Calculated properties

| Formula | Space group | System | measured | Functional | Remark | Result |
|---|---|---|---|---|---|---|
| Ag$_{2}$SiTe$_{4}$Zn(100) slab | I$\bar{4}$ | - | - | r²SCAN | perhaps lowered by a distortion | surface energy γ 0.36 J m⁻² |
| CNZr$_{2}$ | Fd$\bar{3}$m | - | - | r²SCAN | - | density 6.88 g/cm^3; energy relative to competing phases 8 meV per atom; cohesive energy E$_{c}$ 7.47 eV/atom; Fermi-level density of states 0.25 per eV per atom |
| AgInTe2 | I-42d | - | density 6.12 g/cm³ (chalcopyrite, X-ray), cohesive energy 2.68 eV per atom (mass spectrometry) | r2SCAN+rVV10 | - | density 5.93 g/cm^3; energy relative to competing phases -20 meV per atom; cohesive energy E$_{c}$ 3.03 eV/atom |
| GeO$_{8}$Ti$_{3}$ | P$\bar{4}$m2 | - | - | r2SCAN+U | - | shear modulus μ 60 GPa; elastic modulus (E) 164 GPa |
| sodium hydride (NaH) | F$\bar{4}$3m | - | NaH (Fm-3m): volume 14.53 Å³/atom (diffraction) | r²SCAN | - | volume per atom 17.5 Å³/atom |
| Heusler SnPd2Tm(331) surface | - | - | - | r²SCAN | - | electron work function 3.42 eV |
| kagome Fe$_{3}$Sn$_{2}$ | - | - | - | r²SCAN | - | formation energy from the elements 0.07 eV/atom |
| γ-germanium monoselenide | - | - | GeSe (Pnma): cohesive energy 642 kJ/mol (heats of formation); GeSe (orthorhombic, Pnma): density 5.6 g/cm³ (298 K) | r2SCAN+rVV10 | - | density 5.31 g/cm^3; energy relative to competing phases -17 meV per atom; cohesive energy E$_{c}$ 3.62 eV/atom |
| Ge$_{2}$O$_{6}$Sn | P4$_{2}$/mnm | - | - | r²SCAN | - | volume per atom 10.2 Å³/atom |
| Si$_{10}$Ta$_{2}$W$_{3}$ | C2/m | - | - | r²SCAN | - | magnetization M 0.00 μB/atom |
| Ba$_{3}$Ge$_{4}$Zn$_{2}$ | P$\bar{6}$2m | - | - | r²SCAN | - | bulk modulus 47 GPa |
| marcasite-type RuP2 | Pnnm | temperature: 600, bands: hse06, doping: 21 | - | Boltzmann transport with scattering in proportion to the density of states (r2SCAN's bands fitted to HSE06's, with spin-orbit coupling) | - | n-type Seebeck coefficient S (n = 10²¹ cm⁻³, T = 600 K, τ⁻¹ ∝ DOS) -31 uV/K; thermopower at 600 K for hole doping of 10²¹ cm⁻³ in the DOS scattering model 3 uV/K |
| Cu$_{3}$In$_{9}$Se$_{14}$ | P1 | - | - | r²SCAN | - | magnetization M 0.00 μB/atom |
| F$_{2}$N$_{3}$Ti$_{3}$ | I4/mmm | - | - | r²SCAN | - | formation energy from the elements -2.38 eV/atom |
| BiO$_{6}$VW | Pna2$_{1}$ | - | - | r2SCAN+U | - | bulk modulus 126 GPa |
| antiperovskite Ca3SnO | Pm-3m | - | - | r²SCAN | - | formation energy from the elements -1.81 eV/atom |
| Nb$_{3}$W(110) slab | Cmme | - | - | r²SCAN | - | surface energy γ 2.78 J m⁻² |
| BaMgZn$_{4}$(0001) slab | P6/mmm | - | - | r²SCAN | - | surface energy γ 0.84 J m⁻² |
| AlOsRe(105) slab | I4mm | - | - | r²SCAN | - | surface energy γ 2.68 J m⁻² |
| In$_{4}$RaSe$_{7}$ | C2/c | - | - | HSE06 | - | calculated bandgap energy 1.51 eV |
| CuK$_{2}$NpO$_{6}$ | I4/m | - | - | r2SCAN+U | - | bulk modulus 58 GPa |
| Zr5N4 | P-3m1 | - | - | r2SCAN+D4 | - | formation energy from the elements -1.80 eV/atom |
| GeOZr$_{3}$ | Cmcm | - | - | anisotropic Eliashberg theory in r2SCAN | - | anisotropic Eliashberg T$_{c}$ (r2SCAN, with any spin-orbit correction) 0.2 K |
| G-phase Al$_{12}$Mn | - | - | - | Meep, on r2SCAN | - | extinction ratio of the wire grid at 248 nm 23.4 dB; transmission of the wire grid at 248 nm 67 % |